DFT results

Compound & Symmetry & Functional & Remark & Result & experiment \\
\hline
AlCo2LiO4 & P-42m & r2SCAN+U & - & formation energy -2.09 eV per atom & - \\
AlCrNiO4 & Imma & r2SCAN+U & - & volume 9.7 Å³ per atom & - \\
RbCrZrF7 & Cmcm & r2SCAN+U & the magnetic order is undecided & largest atomic moment 3.16 μB; magnetisation 0.00 T; lead of parallel spins over the best other order 0.0 meV per magnetic atom & - \\
rock-salt GaN & Fm-3m & HSE06 & - & calculated least direct gap 4.24 eV & GaN (wurtzite, P63mc): band gap = 3.5 eV (300 K) \\
IrB2 & P63/mmc & r2SCAN & - & formation energy -0.06 eV per atom & - \\
Fe3Pt & P4/mbm & r2SCAN & - & magnetic moment 2.33 μB per atom & Fe3Pt (Cu3Au (L1_2) type, ordered, Pm-3m): saturation moment per atom = 2.2 μB (extrapolated to 0 K, magnetization) \\
BCoNi2O5 & P2/m & r2SCAN & - & formation energy -1.63 eV per atom & - \\
BiFe2LaO6 & R3 & r2SCAN+rVV10 & - & density 7.63 g/cm³; energy above competing phases 10 meV/atom; cohesive energy 5.56 eV/atom & - \\
Al2MgS4 & I-4 & r2SCAN & - & volume 22.1 Å³ per atom & Al2MgS4 (Pnma): volume = 19.10 Å³/atom (diffraction) \\
AcCsI4 & P2/c & PBE & - & density 3.91 g/cm³; energy above competing phases 30 meV/atom; cohesive energy 3.18 eV/atom & - \\
I6Rb2Zr & P4/mnc & r2SCAN+rVV10 & - & magnetic moment 0.00 μB per atom & - \\
CsI & Amm2 & PBE & - & volume 234.2 Å³ per atom & CsI (Pm-3m): volume = 47.62 Å³/atom (diffraction) \\